We ran PBE on L10 NiFe and found that its volume is 11 Å³ per atom. Experiment gives it a volume of 11.49 Å³/atom (diffraction). We ran PW91 on CdHgS2 (space group Pmn21) and found that its volume is 27 Å³ per atom. When TiSnSe2S2 (space group P3m1, No. 156) (4 + 4 superlattice) is calculated with PBE+D3(BJ), the volume is 22 Å³ per atom. We ran GFN1-xTB (tight binding) on Al3Ga3P2As4 (space group Pmn21, No. 31) (2 + 2 superlattice) and found that its volume is 22 Å³ per atom. When MoTeSe (space group R3m, No. 160) is calculated with PBE+D3(BJ), the volume is 22 Å³ per atom. We ran PBEsol on CoFe (space group P-6m2, No. 187) and found that its volume is 10 Å³ per atom. In experiments on CoFe (Pm-3m), the volume is 11.66 Å³/atom (diffraction). When TaTiNb2C2 (space group P3m1, No. 156) (1 + 1 superlattice) is calculated with SCAN, the volume is 14 Å³ per atom. We ran PET-OMat-S (machine-learned potential) on Nb and found that its volume is 18 Å³ per atom. Experiment gives it a volume of 18.07 Å³/atom (diffraction). We ran PET-OMat-S (machine-learned potential) on CoPtAl2 (space group P21, No. 4) and found that its volume is 14 Å³ per atom. We ran PBEsol on ordered Hf0.5Ti0.5Si0.5Ge0.5 (space group Pmma, No. 51) (2 + 2 superlattice) and found that its volume is 16 Å³ per atom. We ran PBEsol on HfWC (space group P3m1) and found that its volume is 14 Å³ per atom. We ran MACE-MPA-0 (machine-learned potential) on Al3PAs2 (space group Imm2, No. 44) and found that its volume is 22 Å³ per atom. When SnGeSi4 (space group Pmma, No. 51) (2 + 2 superlattice) is calculated with GFN1-xTB (tight binding), the volume is 24 Å³ per atom. We ran PBEsol on KLaHfSnO6 (space group P4/mmm, No. 123) (2 + 2 superlattice) and found that its volume is 13 Å³ per atom. We ran PBE on Sc2TaNbAuAg (space group Cm, No. 8) (1 + 1 superlattice) and found that its volume is 19 Å³ per atom. We ran PBE on ZrRu3C (space group Pm-3m) and found that its volume is 14 Å³ per atom. When cubic LaTiO3 (space group Pm-3m, No. 221) is calculated with PBE, the volume is 12 Å³ per atom. As measured, it has a volume of 12.05 Å³/atom (diffraction). We ran PET-MAD-S 1.6 (machine-learned potential) on BaAgAs (space group P63/mmc, No. 194) and found that its volume is 28 Å³ per atom. In the lab, it shows a volume of 27.32 Å³/atom (diffraction). We ran rev-vdW-DF2 on SnPbS2 (space group P21/m) (4 + 4 superlattice) and found that its volume is 26 Å³ per atom. We ran rigid-ion Morse (force field) on cubic SrTiO3 (space group Pm-3m, No. 221) and found that its volume is 12 Å³ per atom. In the lab, it shows a volume of 11.91 Å³/atom (diffraction). We ran PET-OMat-S (machine-learned potential) on HfTaZr2Nb2N6 (space group P3m1) (1 + 1 superlattice) and found that its volume is 11 Å³ per atom. When LiAl3 (space group I4/mmm, No. 139) is calculated with r2SCAN, the volume is 16 Å³ per atom. When Ir2Au3 (space group Immm, No. 71) is calculated with MACE-MPA-0 (machine-learned potential), the volume is 16 Å³ per atom. When KCuMnS2 (space group I-4m2, No. 119) is calculated with PBEsol, the volume is 20 Å³ per atom. When ordered Mg0.5Zn0.5S0.5Se0.5 (space group Pm, No. 6) (1 + 1 superlattice) is calculated with PBE, the volume is 23 Å³ per atom. We ran MEAM (force field) on L10 CuNi (1 + 1 superlattice) and found that its volume is 11 Å³ per atom. We ran PET-MAD-S 1.6 (machine-learned potential) on HfMgZn4 (space group Pmma) (2 + 2 superlattice) and found that its volume is 16 Å³ per atom. We ran PET-OMat-S (machine-learned potential) on FeRuCo3Ni3 (space group Pmm2, No. 25) (2 + 2 superlattice) and found that its volume is 11 Å³ per atom. When ZnSnO3 (space group R3m, No. 160) is calculated with PBEsol, the volume is 12 Å³ per atom. When AlGaNAs (space group P3m1) is calculated with PBE, the volume is 17 Å³ per atom. When PdPtAu2 (space group P-6m2, No. 187) (1 + 1 superlattice) is calculated with PBEsol, the volume is 16 Å³ per atom. We ran PBE+D3(BJ) on ordered MoTe0.5S0.5Se (space group R3m, No. 160) (1 + 1 superlattice) and found that its volume is 20 Å³ per atom.